DFT results

Compound & Symmetry & System & experimental value & Theory & Remark & Result \\
\hline
Sn2SrAs2 & R-3m, no. 166 & neutral Sn self-interstitial, under +1.6% of biaxial strain in the (0001) plane, 35-atom cell & - & r2SCAN+rVV10 & - & calculated occupied-unoccupied gap 0.139 eV \\
MoTiN & I-4m2, no. 119 & (100) slab, 6.4 Å film & - & LDA & - & work function φ 4.19 eV \\
Pd4Se & P-421c & (001) surface, 8.5 Å film & - & LDA & - & work function φ 5.13 eV \\
tungstenite (tungsten disulphide) & P63/mmc, no. 194 & freestanding sheet, 2 layers & WS2 (R3m): ionisation energy 5.74 eV (film, 1 layer) & LAK & - & VBM depth below vacuum 5.54 eV \\
GaAlInN3 & Cc, no. 9 & - & - & PBE0@PBE & - & calculated band gap E_g 3.52 eV \\
ordered Hg0.5Zn0.5S & P63mc, no. 186 & (10-10) slab, 10.2 Å film & - & HSE06 & - & EA 4.39 eV \\
ordered K0.5Rb0.5Au & Fm-3m, no. 225 & (110) slab, 5.8 Å film & - & HSE06 & - & EA 2.22 eV \\
ThCr2Si2-type Ni2BaAs2 & - & (101) slab, 11.6 Å film & - & PBE & doubtful & density of states at the Fermi energy 0.691 states/eV per atom \\
AgCa & Cmcm, no. 63 & neutral Ca vacancy, 24-atom cell & - & PBE & - & average nearest-neighbor outward relaxation at the defect site 0.033 Å; largest displacement of a host atom 0.108 Å \\
Zintl phase sodium thallide & - & (001) slab, 9.6 Å film & - & r2SCAN+SOC & - & work function φ 2.96 eV \\
In3Al2As5 & R3m & (11-20) surface, 8.4 Å film & - & r2SCAN & - & EA 3.85 eV \\
WMoGeSi3 & Amm2 & (010) surface, 6.8 Å film & - & r2SCAN & - & density of electronic states g(E) within roughly 0.2 eV on either side of the Fermi level 0.688 states/eV per atom \\